Measurements on CdTe (F-43m) find a volume of 34.01 Å³/atom (diffraction). Calculations on cadmium telluride with PBE+D3(BJ) yield a volume of 35 Å³ per atom.